Calculated properties

## tetragonal Ga₅N₄Sb (I4̄m2)
GFN1-xTB (tight binding) results
remark: doubtful: it relaxed to a cell whose proportions differ from the given one's by over 8%; without LO-TO splitting
top optical phonon: 489 cm-1

## monoclinic ordered Sn₀.₂Ge₀.₂Si₀.₆ (Cm)
PET-OMat-S (machine-learned potential) results
remark: without LO-TO splitting
top optical phonon: 468 cm-1

## AgO (P42/mmc), +1.6% biaxial strain in the (001) plane
DFT-PBEsol results
remark: without LO-TO splitting
top optical phonon: 469 cm-1

## In3PAs2 (I-4m2), +3% biaxial strain in the (001) plane
DFT-PBEsol results
remark: without LO-TO splitting
top optical phonon: 284 cm-1

## vacancy-ordered double perovskite Cs2PtBr6 (Fm-3m)
DFT-PBEsol results
remark: without LO-TO splitting
top optical phonon: 231 cm-1

## zincblende ZnS (F4̄3m), at 6 gigapascals
DFT-PBE results
remark: without LO-TO splitting
top optical phonon: 298 cm-1
measured: ZnS (F-43m) at ambient pressure: highest zone-centre phonon = 277 cm⁻¹ (Raman scattering at room temperature)

## CsCl-type RuV
PET-OMAD-S (machine-learned potential) results
remark: without LO-TO splitting
top optical phonon: 162 cm-1

## rhombohedral Al₂CS (R3m), (0001) biaxial strain, ε = -1%
DFT-PBE results
remark: without LO-TO splitting
top optical phonon: 720 cm-1

## rhombohedral NbSi₄C₅ (R3m)
PET-MAD-S 1.6 (machine-learned potential) results
remark: without LO-TO splitting
top optical phonon: 861 cm-1

## InS, two-dimensional crystal, lattice fixed to that of InSe
MACE-MPA-0 (machine-learned potential) results
remark: without LO-TO splitting
top optical phonon: 260 cm-1

## monoclinic In₃Ag₃Li₂ (Cm)
PET-OMAD-S (machine-learned potential) results
remark: without LO-TO splitting
top optical phonon: 339 cm-1

## tetragonal Al₇Ni (I4/mmm), +3.6% biaxial strain parallel to (001), zero out-of-plane strain
PET-OMAD-S (machine-learned potential) results
remark: without LO-TO splitting
top optical phonon: 326 cm-1